Computed values

- Cu2GaAlTe4 in I-4: PBEsol volume 26.9 Å³ per atom
- TiCr2MoN4 in Pmm2: SevenNet-0 (machine-learned potential) (remark: without LO-TO splitting) highest zone-center phonon frequency 604 cm⁻¹
- LaSiGeNbO8 in I-4m2: LDA volume 11.9 Å³ per atom
- InGa2Al3N6 in P31m: r²SCAN formation energy -1.01 eV per atom
- W3MoO12 in P4/mmm: PBE formation energy -2.08 eV per atom
- BaSnF6 (barium hexafluorostannate) in R-3, (0001)-plane biaxial strain: +1.5%: r²SCAN volume 14.9 Å³ per atom
- YOCl (yttrium oxychloride) in Cmme, at the lattice parameters of NdOCl: r²SCAN+rVV10 (remark: doubtful) hole mass (harmonic mean over directions) 1.003 m_e
- PbCdTe2 in R-3m: PET-MAD-S 1.6 (machine-learned potential) lowest optical phonon at the zone centre (negative if imaginary) 29.41 cm⁻¹
- Ti3VO8 in P-4m2, -3% axial strain in the [001] direction: PBE mean transverse strain 0.836 %
- FeCo3Ni3Ge in P4mm, -2.4% axial strain in the [100] direction: PBEsol volume 10.7 Å³ per atom
- TeSe in F-43m: optB88-vdW (remark: doubtful: it includes the strain energy of another functional's geometry) energy relative to the C2 structure 488.3 meV/atom
- Y2Sc3InN6 in Cm, (001)-plane biaxial strain: -2.4%: SevenNet-0 (machine-learned potential) energy relative to the unstrained cell 16.05 meV/atom, mean in-plane stress, positive in tension -8.480 GPa
- Ta2O5 (tantalum pentoxide) in Pmm2, -1.5% axial strain in the [010] direction: PET-MAD-S 1.6 (machine-learned potential) volume 12.3 Å³ per atom [experimental value: unstrained Ta2O5 (Pmmm): volume = 12.73 Å³/atom (diffraction)]
- Heusler VMn2Al in Fm-3m: PBE (remark: doubtful) density of states within about 0.2 eV of the Fermi level 0.730 states/eV per atom, mean Fermi velocity 2.105 10⁵ m/s, spin polarisation near the Fermi level -96.02 %, largest spin moment on one atom 1.421 μB, Drude plasma energy (mean over directions) 2.872 eV, resistivity times mean free path, ρλ (mean over directions) 14.00 10⁻¹⁶ Ω m² [experimental value: ordered moment = 1.5 μB (for Mn, give or take 0.3, by neutron diffraction)]
- TbLaTe6, 2D form, +0.8% equibiaxial in-plane strain: PBEsol work function 5.00 eV
- rock-salt SnSe in Fm-3m: r²SCAN+SOC bulk modulus 53 GPa [experimental value: SnSe (Pnma): bulk modulus = 31 GPa (isothermal)]
- CaCdCl4, 2D form: PBEsol calculated band gap 4.13 eV
- InSc3AlN5 in R3m: MACE-MPA-0 (machine-learned potential) elastic constant C44 106.5 GPa, Poisson's ratio (Hill average) 0.252, longitudinal speed of sound in a polycrystal 8.354 km/s, transverse speed of sound in a polycrystal 4.809 km/s, elastic Debye temperature 710.6 K
- InGaO3 in R3c: GW (G₀W₀@PBE) calculated band gap 3.09 eV [experimental value: InGaO3 (β-Ga2O3 type, C2/m): band gap = 3.3 eV (approximate)]
- zinc-blende aluminum phosphide in F-43m: WC longitudinal speed of sound in a polycrystal 7.947 km/s, transverse speed of sound in a polycrystal 4.413 km/s, elastic Debye temperature 534.8 K [experimental value: Debye temperature = 687 K (300 K)]
- wurtzite indium antimonide in P63mc: RPBE volume 37.9 Å³ per atom [experimental value: InSb (F-43m): volume = 34.12 Å³/atom (diffraction)]
- kappa-Co3AlC in Pm-3m: PBE (remark: doubtful) density of states within about 0.2 eV of the Fermi level 0.519 states/eV per atom
- Zr3TiN4 in P4/mmm, (001)-plane biaxial strain: +0.75%: LDA volume 11.2 Å³ per atom
- SnGeBi4Te8, 2D form, +3.6% equibiaxial in-plane strain: r²SCAN electron affinity 4.73 eV
- ζ-Ta4C3 in R-3m: PBE density of states within about 0.2 eV of the Fermi level 0.286 states/eV per atom
- PdCuAuIn in F-43m, at a pressure of 5 GPa: PET-OMAD-S (machine-learned potential) volume 15.2 Å³ per atom
- Cd2ZnSeTe2 in P3m1: PBE hole mass (harmonic mean over directions) 0.150 m_e, shear modulus (Hill average) 16.46 GPa, Young's modulus (Hill average) 43.56 GPa, elastic constant C11 66.22 GPa, elastic constant C12 28.96 GPa
- WMo2N3 in P-3m1: PET-OMAD-S (machine-learned potential) formation energy -0.55 eV per atom
- Cd6ZnS7 in Cm, +2.25% shear strain between [100] and [010]: PET-OMAD-S (machine-learned potential) energy relative to the unstrained cell 0.985 meV/atom, shear stress 0.589 GPa
- MoSSe in P-3m1: SCAN (remark: doubtful: it includes the strain energy of another functional's geometry) energy relative to the P3m1 order 2.183 meV/atom
- neodymium hafnate pyrochlore: B3LYP+D3(BJ)-ATM net magnetic moment 0.55 μB per atom
- TiNbGe2 in Amm2, (100)-plane biaxial strain: -0.75%: LDA density of states at the Fermi level 0.440 states/eV per atom, mean Fermi velocity 5.797 10⁵ m/s